Computed values

Ag2HgSiTe4 in I-42m by DFT (r2SCAN) -> calculated band gap 0.2 eV
YZnNa3Se4 in P-43m, #215 by DFT (r2SCAN) -> mean electron effective mass 0.71 m_e
SbNbAs2Cl2 in P3m1 by vdW-DF-C09 (remark: doubtful: it includes the strain energy of another functional's geometry) -> formation energy -0.5 eV/atom
PtFe2B2 in Cmcm, #63 by DFT-PBE -> formation energy -0.3 eV/atom
AgKN2O4 in Cm, #8 by SevenNet-l3i5+D3(BJ) (machine-learned potential) -> formation energy -0.6 eV/atom
SrLa2SnO6 in P21/c, at 6 GPa by DFT-PBEsol (remark: doubtful) -> hole mass (harmonic mean over directions) 1.737 m_e
TiSiO4 (titanium orthosilicate) in Cmmm, #65, using the GeSiO4 cell parameters by DFT-PBEsol -> shear modulus (Hill average) 121.7 GPa, Young's modulus (Hill average) 325.6 GPa, Poisson's ratio (Hill average) 0.337, longitudinal speed of sound in a polycrystal 10.51 km/s, transverse speed of sound in a polycrystal 5.206 km/s
Ta3VO10 in Pm, +0.75% biaxial strain in the (100) plane by PET-MAD-S 1.6 (machine-learned potential) -> volume 14 Å³/atom
Fe3Ni2Pt in P3m1, #156 by PET-OMat-S (machine-learned potential) -> elastic constant C44 38.76 GPa
Ni2GeSi in Pmc21, -1% uniaxial strain along [010] by DFT-PBEsol -> volume 12 Å³/atom
Si2GeSn in P3m1, #156, -1.6% [11-20] uniaxial strain by DFT (LDA) -> density of states within about 0.2 eV of the Fermi level 0.079 states/eV per atom
CuTe2Br, free-standing 2D crystal by PBE+D3(BJ) -> electron affinity 4.1 eV
wurtzite boron nitride, -3% isotropic strain within the (0001) plane by non-SCC DFTB (tight binding) -> volume 6 Å³/atom; vs experiment: unstrained BN (F-43m): volume = 5.91 Å³/atom (diffraction)
AuCu2Sn in P-6m2 by SevenNet-l3i5 (machine-learned potential) -> elastic constant C11 86.21 GPa, elastic constant C12 105.2 GPa, elastic constant C13 69.11 GPa, elastic constant C33 138.9 GPa, elastic constant C44 20.86 GPa
Sn3TiS3Se5 in P3m1, #156 by DFT-PBEsol -> calculated smallest direct gap 0.335 eV
Cd4MgS5 in I-4, #82 by PET-MAD-S 1.6 (machine-learned potential) -> lowest optical phonon at the zone centre (negative if imaginary) 59.07 cm⁻¹
VN (vanadium mononitride) in P63/mmc, #194, optimized from the NiAs prototype by DFT (LDA) -> density of states within about 0.2 eV of the Fermi level 0.497 states/eV per atom, mean Fermi velocity 2.750 10⁵ m/s
GaBSb2 in P-4m2, #115 by r²SCAN0 -> calculated band gap 1.0 eV
SnMg2Se6S, free-standing 2D crystal by hybrid DFT (HSE06) (remark: doubtful) -> ionization energy 6.7 eV
PbVO3 in P4mm, spins ferromagnetic by DFT (LDA) (remark: doubtful: it includes the strain energy of another functional's geometry) -> formation energy -2.1 eV/atom
GaInSc2Se6 in R3, #146 by vdW-DF-cx (remark: without LO-TO splitting) -> highest zone-center phonon frequency 248 cm-1
fcc magnesium metal by DFT (r2SCAN) -> elastic constant C44 29.88 GPa, Poisson's ratio (Hill average) 0.318, longitudinal speed of sound in a polycrystal 5.860 km/s, transverse speed of sound in a polycrystal 3.029 km/s, elastic Debye temperature 357.3 K; vs experiment: Mg (P63/mmc): Poisson's ratio = 0.29 (>99% pure), longitudinal speed of sound = 5823 m/s (293 K), transverse speed of sound = 3.05 km/s (polycrystal, 295 K); Mg (hcp, P63/mmc): Debye temperature = 400 K
In2Sc3N5 in I4/mmm, #139 by DFT-PBE -> calculated smallest direct gap 0.600 eV
Al2BiLaO6 in R32, #155, (0001) plane strained biaxially by +1.5%, remaining dimensions unchanged by DFT-PBE -> mean distance to the nearest neighbour 2.049 Å, shortest distance from O to its first shell of neighbours 1.943 Å, longest distance from O to its first shell of neighbours 1.957 Å